GGA-PBE gives CuNiO$_2$ [P2/m, monoclinic] (at the lattice parameters of MnNiO$_2$) a calculated band-gap energy of 0.0 eV. Measurements on CuNiO2 (phase not stated) find a band gap of 2.4 eV (sol-gel film, grain size 115 nm).

DFT-LDA gives CdSnO3 [R32] a calculated band-gap energy of 0.2 eV. Experimentally, CdSnO3 (Pnma) has an optical gap of 3.0 eV (at an unstated temperature).

GGA-PBEsol predicts that ordered Cd$_{0.5}$Zn$_{0.5}$Te [P3m1, trigonal] has a calculated band-gap energy of 0.6 eV.

WC gives ZnAl$_2$ [P-3m1, trigonal] (under biaxial strain of -3% in the (0001) plane, other dimensions fixed) a calculated band-gap energy of 0.0 eV.